formula	symmetry	case	method	remark	volume [Å³ per atom]	experimental value
trigonal ordered In0.5Ga0.5N	No. 156	-	SevenNet-l3i5 (machine-learned potential)	-	13.9	-
AlN	F-43m	-1.6% biaxial strain in the (110) plane	PET-OMAD-S (machine-learned potential)	-	10.3	unstrained AlN (P63mc): volume = 10.43 Å³/atom (diffraction)
GeSiO4	P63	-	SevenNet-0 (machine-learned potential)	-	17.0	-
L10 MnPt	-	(110) biaxial strain, ε = -0.5%	optB88-vdW	not the ground state	15.0	unstrained MnPt (P4/mmm): volume = 14.66 Å³/atom (diffraction)
trigonal AlBP2	No. 164	-	PBE+D3(BJ)	doubtful: the cell's symmetry or starting geometry may have kept it from a lower structure	15.0	-
W3MoO12	Cm	at 10 GPa	DFT (PBEsol)	-	13.3	-
eta-Hf3N2	No. 166	ε_[0001] = -2%, uniaxial	MACE-MPA-0 (machine-learned potential)	-	13.8	-
ilmenite-type GeMgO3	-	under an applied pressure of 2.5 GPa	DFT (PBE)	doubtful: the cell isn't fully relaxed	10.2	GeMgO3 (R-3) at ambient pressure: volume = 9.67 Å³/atom (diffraction)